Calculated properties

Cs2AcBiS4 (P2/m, no. 10) by r²SCAN+rVV10 → average volume per atom 32.3 Å^3/atom
C10H12Cl2CuO6 (C2/c, no. 15) by r²SCAN+rVV10 → hull distance 262 meV atom⁻¹, cohesive energy 4.60 eV/atom, mass per unit volume 1.96 g/cm³
PaOTe (P4/nmm, no. 129) by r²SCAN+rVV10 → minimum Pa–O interatomic distance 2.36 Å, minimum Pa–Te interatomic distance 3.21 Å
K2BiF5 (Pnma, no. 62) by r2SCAN meta-GGA → avg. Bader charge (K) 0.90 e, avg. Bader charge (Bi) 2.22 e, avg. Bader charge (F) -0.80 e
Ni3Te4 (R-3m, no. 166) by HSE06 hybrid DFT → theoretical band gap Eg 0.00 eV
CaMg3Br8 (R-3m, no. 166) by r²SCAN+rVV10 → hull distance 16 meV atom⁻¹, cohesive energy 3.47 eV/atom, mass per unit volume 3.71 g/cm³
Mg12Ga6Sn (R-3) by r2SCAN meta-GGA → optical dielectric constant (real part, 633 nm) -35, ε2 at 633 nm 26
HfTa5W6 (Immm, no. 71) by r2SCAN meta-GGA → CIELAB lightness 74, redness (a*) 3, b* (CIELAB color) 1, colour coordinate C* (CIELAB) 3
KAsO3 (P2_12_12_1, no. 19) by r2SCAN meta-GGA → average volume per atom 17.6 Å^3/atom; vs experiment: KAsO3 (P21/c): volume 17.39 Å³/atom (300 K, diffraction)
Mo2O3(PO4)2 (P2_1/m, no. 11) by r²SCAN + SOC → spin-splitting energy ΔE (VB) 0.00 meV, linear-in-k valence-band spin-splitting parameter 0.00 eV Å, spin splitting of the conduction band 0.00 meV, conduction-band spin-splitting constant α 0.00 eV Å
Sr3LaMn2Ti2O12 (R-3m, no. 166) by r²SCAN+U → fractional change in magnetic moment per fractional change in volume 0.41, B 183 GPa
PdZr2S4 (Fd-3m, no. 227) by r2SCAN meta-GGA → avg. Bader vol. (Pd) 21.0 Å^3, avg. Bader vol. (Zr) 12.8 Å^3, avg. Bader vol. (S) 25.0 Å^3